{"formula": "Na2S5", "sg": "C2/m", "measured": "Na2S5 (Pnma): highest zone-centre phonon 488 cm⁻¹ (powder, Raman)", "xc": "SevenNet-l3i5 (machine-learned potential)", "remark": "without LO-TO splitting", "top optical phonon [cm⁻¹]": 469}
{"formula": "FePt2Ni", "sg": "P4/mmm", "case": "biaxial ε∥ = +1%, (001) plane", "xc": "DFT (PBEsol)", "remark": "without LO-TO splitting", "top optical phonon [cm⁻¹]": 233}
{"formula": "KLiMg2As2", "sg": "P4mm", "xc": "PET-OMAD-S (machine-learned potential)", "remark": "without LO-TO splitting", "top optical phonon [cm⁻¹]": 316}
{"formula": "GeH3Cl", "sg": "Cmc21", "case": "at p = 4.5 GPa", "xc": "PET-OMat-S+D3(BJ) (machine-learned potential)", "remark": "without LO-TO splitting", "top optical phonon [cm⁻¹]": 2209}
{"formula": "HfSe2", "sg": "Pbca", "xc": "MACE-MPA-0 (machine-learned potential)", "remark": "without LO-TO splitting", "top optical phonon [cm⁻¹]": 193}
{"formula": "FeNbF6", "sg": "Fm-3m", "case": "biaxial ε∥ = +0.5%, (001) plane", "xc": "DFT (PBEsol)", "remark": "without LO-TO splitting", "top optical phonon [cm⁻¹]": 549}
{"formula": "ordered Rb2S0.5Se0.5", "sg": "P4/mmm", "case": "biaxial ε∥ = +0.5%, (001) plane", "xc": "DFT (PBEsol)", "remark": "without LO-TO splitting", "top optical phonon [cm⁻¹]": 155}
{"formula": "KGaO2", "sg": "P63/mmc", "xc": "r²SCAN+D3(BJ)-ATM", "remark": "without LO-TO splitting", "top optical phonon [cm⁻¹]": 608}
{"formula": "gamma′-Co4N", "case": "ε_biax = +3% in the (111) plane, all other strains zero", "xc": "DFT (PBEsol)", "remark": "without LO-TO splitting", "top optical phonon [cm⁻¹]": 585}
{"formula": "TaNbSiC3", "sg": "P3m1", "xc": "HISS", "remark": "without LO-TO splitting", "top optical phonon [cm⁻¹]": 777}
{"formula": "ordered Mg0.5Hg0.5Se", "sg": "P-4m2", "case": "biaxial ε∥ = +1.2%, (001) plane", "xc": "WC", "remark": "without LO-TO splitting", "top optical phonon [cm⁻¹]": 277}
{"formula": "CdMgSSe", "sg": "Cm", "xc": "PET-OMat-S (machine-learned potential)", "remark": "without LO-TO splitting", "top optical phonon [cm⁻¹]": 309}